Simulation summary

With PET-OMAD-S (machine-learned potential), we obtain for rubidium aluminate [Fd-3m, #227] (biaxially strained by +1.6% in the (001) plane) an energy difference ΔE with respect to the unstrained lattice of 2.051 meV/atom and an avg. in-plane stress (+ = tension) of 1.248 GPa.
With PBEsol, we obtain for ordered Ba0.25Ca0.75O [C2/m, #12] (biaxially strained by -1.5% in the (010) plane) a unit cell dimension a of 11.46 Å, a lattice parameter b of 3.521 Å, a length of lattice vector c of 6.092 Å, a density of 4.416 g/cm³, an average nearest-neighbor distance of 2.359 Å and a minimum first-shell distance around Ba of 2.586 Å.
With LAK, we obtain for ordered HgSe0.5Te0.5 [R-3m, #166] an average DOS within approximately ±0.2 eV of the Fermi level of 0.566 states/eV per atom and an average Fermi velocity of 5.523 10⁵ m/s.
Calculations on BePb4SSe4 [I4mm, #107] (at 3 GPa) with rev-vdW-DF2 yield a cell volume per atom of 25.1 Å^3/atom.
Calculations on the Ag-Hg compound Ag3Hg [Pm-3m, #221] with PBEsol yield an average DOS within approximately ±0.2 eV of the Fermi level of 0.257 states/eV per atom, an average Fermi velocity of 13.21 10⁵ m/s, a VRH shear modulus G of 28.14 GPa, an E_VRH of 77.77 GPa, an elastic stiffness constant C11 of 129.8 GPa and an elastic stiffness constant C12 of 99.75 GPa.
With SevenNet-l3i5 (machine-learned potential), we obtain for Mo3RuNi2Si3 (molybdenum ruthenium nickel silicide) [P3m1, #156] a cell volume per atom of 15.0 Å^3/atom.
With AM05, we obtain for KLiNb2O6 (potassium lithium niobium oxide) [R32, #155] a harmonic mean of the directional hole effective masses of 2.093 m_e.
With PBE, we obtain for a sheet of TaS2 (on the lattice of TaSe2) an average nearest-neighbor distance of 2.505 Å, a thickness t measured between outermost atomic centres of 2.961 Å and an average nearest-neighbor distance at the 3-coordinate S site of 2.505 Å.
Calculations on Zr3N (zirconium nitride) [R-3c, #167] with MACE-MPA-0 (machine-learned potential) yield a lowest q = 0 optical phonon frequency ν_opt (minus sign if imaginary) of 91.37 cm^-1.
Calculations on aluminium antimonide [P4/nmm, #129] with rev-vdW-DF2 yield a cell volume per atom of 23.1 Å^3/atom. Experimentally, AlSb (F-43m) has a volume of 28.86 Å³/atom (diffraction).
Calculations on TiNbCu2 [Pmm2] (at 4 GPa) with PBE yield a cell volume per atom of 14.5 Å^3/atom.
Calculations on KNaZn2F6 [Fm-3m] (+1.5% uniaxial strain along [001]) with PBE yield a cell volume per atom of 13.8 Å^3/atom.
With PBE, we obtain for a two-dimensional structure of gallium monoselenide a valence band maximum below the vacuum level of 5.81 eV.
Calculations on CoAuSi2As2 [R3m, #160] with PBEsol yield a heat of formation of -0.02 eV atom⁻¹.
Calculations on HfWO4 [P4/mmm] with PBE yield an average DOS within approximately ±0.2 eV of the Fermi level of 0.672 states/eV per atom.
Calculations on rhombohedral double perovskite Ba2BiTaO6 with HSEsol yield a calculated band gap of 3.52 eV. In experiments on Ba2BiTaO6 (R-3), the band gap is 3.2 eV (film, 40 nm, optical absorption).
Calculations on SnCd2Se2Te [P3m1, #156] with PBEsol yield an average DOS within approximately ±0.2 eV of the Fermi level of 0.143 states/eV per atom.
With Tersoff (force field), we obtain for ordered Si0.5Ge0.5 [Imm2, #44] (biaxially strained by -0.75% in the (100) plane) a lowest q = 0 optical phonon frequency ν_opt (minus sign if imaginary) of 153.6 cm^-1.
With PBEsol, we obtain for hafnium(IV) oxide [Pca21, #29] (at 5 GPa) a calculated minimum vertical band gap of 4.589 eV. Experimentally, HfO2 (monoclinic, P21/c) at ambient pressure has a smallest direct gap of 5.61 eV (powder, 300 K, diffuse reflectance).
Calculations on tantalum(IV) selenide [P63/mmc, #194] with r2SCAN+D3(BJ) yield an average DOS within approximately ±0.2 eV of the Fermi level of 0.764 states/eV per atom.
With LDA, we obtain for the Zr-Ag-Sn compound ZrAg5Sn2 [Pmm2, #25] (biaxially strained by +2% in the (100) plane, cell otherwise fixed) an average DOS within approximately ±0.2 eV of the Fermi level of 0.441 states/eV per atom, an energy difference ΔE with respect to the unstrained lattice of 11.38 meV/atom and an avg. in-plane stress (+ = tension) of 4.616 GPa.
With PBE+D3(BJ), we obtain for HfSnTe3S [Pm, #6] (+1.5% [010]/[100] shear strain) (remark: doubtful) an average DOS within approximately ±0.2 eV of the Fermi level of 0.267 states/eV per atom.
Calculations on andalusite (Al2SiO5) (biaxially strained by -2.25% in the (001) plane, cell otherwise fixed) with MACE-MPA-0 (machine-learned potential) yield an energy difference ΔE with respect to the unstrained lattice of 11.22 meV/atom and an avg. in-plane stress (+ = tension) of -7.642 GPa.
Calculations on CuPt-ordered In0.5Ga0.5P with AM05 yield a calculated band gap of 0.70 eV. As measured, it has a band gap of 1.85 eV (CuPt-ordered, 298 K, ordered alloy, smallest gap observed).